AM05 predicts that cubic barium zirconate (Pm3̄m) has an atomic volume of 14.7 Å³ per atom. Experiment gives it a volume of 14.73 Å³/atom (diffraction).

PBEsol+SOC predicts that a sheet of TiTaS2Te2 has an electronic DOS in a window of about ±0.2 eV centered on the Fermi energy of 0.610 states/eV per atom.

MACE-MPA-0 (machine-learned potential) gives In₃P₂Sb (P3m1) a shear modulus (VRH average) of 20.36 GPa, an E_Hill of 54.18 GPa, an elastic stiffness c11 of 86.29 GPa, an elastic stiffness c12 of 39.70 GPa, an elastic stiffness c13 of 34.65 GPa and an elastic stiffness c33 of 89.13 GPa.

MACE-MPA-0 (machine-learned potential) gives beta-yttrium disilicate (C2/m) (uniaxial strain ∥ [010]: +0.5%) an atomic volume of 13.5 Å³ per atom. In the lab, unstrained Y2Si2O7 (C2/m) shows a volume of 12.92 Å³/atom (280 K, diffraction).

AM05 predicts that a sheet of ZrVP2Cl2 (remark: doubtful) has a work function Φ of 4.88 eV.

revTPSS gives Co₂Ni₃Si₁₀ (I4/mmm) an electronic DOS in a window of about ±0.4 eV centered on the Fermi energy of 0.170 states/eV per atom.

PBEsol gives C₃Nb₄Si (P6₃/mmc) (+3.6% shear deformation between [0001] and [11̄00]) a calculated band gap Eg of 0.00 eV.

WC gives VSe (P63/mmc) (on the lattice of VP) a calculated band gap Eg of 0.00 eV.

GFN1-xTB (tight binding) gives GaP (P-6m2) a total energy per atom referenced to the zinc-blende (B3) structure of 503.5 meV/atom.

PBE+D3(BJ) predicts that CdO₂Sn (P4mm) (cell parameters taken from SnMgO₂) has a calculated direct band gap of 0.935 eV.

PBE predicts that alpha-cristobalite silica (remark: without LO-TO splitting) has a highest Γ-point phonon frequency of 1173 1/cm. In experiments on SiO2 (P41212), the highest zone-centre phonon is 1196 cm⁻¹ (powder, infrared spectroscopy).

GFN1-xTB (tight binding) gives Co₂NiRuSi₈ (P2/m) (-0.5% (001) biaxial strain) an E_strained − E_unstrained of 0.350 meV/atom and an average in-plane stress (tensile positive) of -0.630 GPa.

PBEsol gives ordered CdS₀.₅Se₀.₅ (R3m) (-2% (0001) biaxial strain) a strain component in the direction normal to (0001) of 1.819 %.

PW91 gives TiV3O8 (Cmmm) a net spin moment of 0.25 μB/atom.

PBE gives CaNb₂O₆Pb (Amm2) an electronic DOS in a window of about ±0.2 eV centered on the Fermi energy of 0.323 states/eV per atom.

HSE06 gives Cs₂SnI₆ (cesium tin(IV) iodide) (Fm3̄m) (uniaxial strain ∥ [001]: +2%) a calculated direct band gap of 0.946 eV.

r2SCAN predicts that CaCrF₆Li (P3̄1c) has a maximum site-projected spin moment of 2.870 μB.

optB88-vdW predicts that Fe₂Mn₂N (Cmmm) has a net spin moment of 1.31 μB/atom.

AM05 predicts that ordered CdSe₀.₅Te₀.₅ (P3m1) has a calculated band gap Eg of 0.30 eV.

r2SCAN+rVV10 gives PbSnTe3 (R3m) a formation energy of -0.25 eV/atom.

PET-OMAD-S+D3(BJ) (machine-learned potential) gives rhombohedral antimony selenide a bulk modulus B0 of 49 GPa. In experiments on Sb2Se3 (Pnma), the bulk modulus is 30 GPa (powder, pressure-volume equation of state).

r2SCAN+D4 predicts that Ga₄In₄SSe₇ (P3m1) (remark: doubtful: it includes the strain energy of another functional's geometry) has a formation energy of -0.66 eV/atom.

LDA predicts that AlN₃ScY (P3m1) (cell parameters taken from ScInAlN₃) has a mean distance to the closest neighbouring atom of 2.156 Å and a mean Y-site bond distance (CN = 6) of 2.294 Å.

optB88-vdW predicts that Nb2CN (P3m1) has an electronic DOS in a window of about ±0.2 eV centered on the Fermi energy of 0.705 states/eV per atom and a mean Fermi velocity ⟨vF⟩ of 3.667 10⁵ m/s.